How well do first-principles methods describe Li2La2Ge3 (Cmcm)?

Volume. Calculations give 21.5 Å³/atom with r2SCAN+rVV10, 21.75 Å³/atom with DFT-r2SCAN, 21.86 Å³/atom with DFT-PBE, 21.8 Å³/atom with PET-MAD-S 1.6 (machine-learned potential), 22.51 Å³/atom with LAK and 20.98 Å³/atom with DFT-PBEsol. Experiment gives 21.55 Å³/atom (200 K, diffraction).